First-principles data

LDA gives half-Heusler TiNiSn in F-43m, #216 (remark: doubtful: it includes the strain energy of another functional's geometry) a ΔEf of -0.59 eV/atom.
PBE+D3(BJ) predicts that a 2D sheet of InSe (bilayer, one layer rotated by 180°, Se directly above Se) has an IP of 5.73 eV.
HSE06@PBE predicts that Cd2Zn2SeTe3 in Pmm2, #25 has a calculated energy band gap of 1.34 eV.
PBE+D3(BJ) gives a sheet of BiSbSe2Te (two layers, turned 180°, Se over Se) an interlayer binding energy of the bilayer of 0.215 J m⁻².
PBE gives Ti2Ni2SiGe in R3m, #160 (SL with (m, n) = (1, 1)) a ΔEf of -0.70 eV/atom.
PBEsol predicts that W6ReMo in P2/m, #10 (SL with (m, n) = (2, 2)) has a density of states N(E) averaged over approximately EF ± 0.4 eV of 0.606 states/eV per atom.
HSE06 predicts that a 2D sheet of InS has a calculated smallest direct gap of 2.858 eV.
HSE06@PBE gives a sheet of Bi2Se2Te (two layers, turned 180°, Se over Se) a calculated energy band gap of 1.48 eV.
r²SCAN gives MgCdGe2As4 in P2221 (2 + 2 superlattice) a hole conductivity effective mass (directional harmonic mean) of 0.115 m_e.
PBE+D3(BJ) predicts that a 2D sheet of GaSe (parallel-stacked bilayer with Se in the hollow position) has an a of 3.778 Å, a mean nearest-neighbor separation of 2.468 Å, an out-of-plane distance between the outermost atoms of 12.79 Å and a spacing d between monolayer centers in the bilayer of 7.960 Å.
rSCAN gives PtAu in P4/mmm, #123 (SL with (m, n) = (1, 1)) (remark: doubtful) a density of states N(E) averaged over approximately EF ± 0.4 eV of 0.720 states/eV per atom.
PBEsol gives tetragonal TiH2 a volume per atom of 7.0 A^3/atom. As measured, it has a volume of 7.25 Å³/atom (diffraction).